Calculated properties

Formula  Symmetry  Case  lab value  Theory  Remark  Result
LuRhCo  Imma, #74  +3% (001) biaxial strain  -  GGA-PBEsol  -  maximum first-shell Rh–neighbour separation r_max 2.972 Å; lattice strain perpendicular to the (001) planes -2.860 %
kesterite-type MgCu2SnS4  -  under uniaxial strain of +0.75% in the [001] direction  -  GGA-PBEsol  -  cell parameter a 5.413 Å; lattice constant c 11.10 Å; crystallographic density Dx 4.067 g/cc; mean nearest-neighbour (NN) spacing 2.326 Å; min. Sn–1NN distance 2.442 Å; maximum first-shell Sn–neighbour separation r_max 2.442 Å
Li2InMg  Fm-3m  at 2 GPa  -  GGA-PBEsol  -  cell parameter a 6.509 Å; crystallographic density Dx 3.685 g/cc; mean nearest-neighbour (NN) spacing 2.818 Å; mean bond length between the Mg site and its 8 nearest neighbours 2.818 Å
Cu2ScAlO4  C2/m, #12  -  -  r²SCAN  -  calculated Eg (direct) 2.255 eV
Mg4YNbO8  I-4  -  -  SevenNet-l3i5 (machine-learned potential)  without LO-TO splitting  maximum zone-center phonon frequency (no LO-TO splitting) 798 cm^-1
AlCo2Ni  P21/m, #11  lattice fixed to that of IrCo2Ni  -  vdW-DF  -  near-Fermi-level density of states (DOS, window half-width ≈ 0.2 eV) 0.905 states/eV per atom; electron spin polarization in an energy window around EF -40.30 %; largest on-site spin moment 1.348 Bohr magnetons
pyrite-type PdS2  Pa-3  -  PdS2 (Pbca): volume = 18.99 Å³/atom (diffraction)  LDA  -  volume per atom 16 Å3/atom
beta-gallium mononitride  -  ε = +2.4% along [001], all other strain components zero  unstrained GaN (F-43m): highest zone-centre phonon = 552 cm⁻¹  revPBE+D3  without LO-TO splitting  maximum zone-center phonon frequency (no LO-TO splitting) 558 cm^-1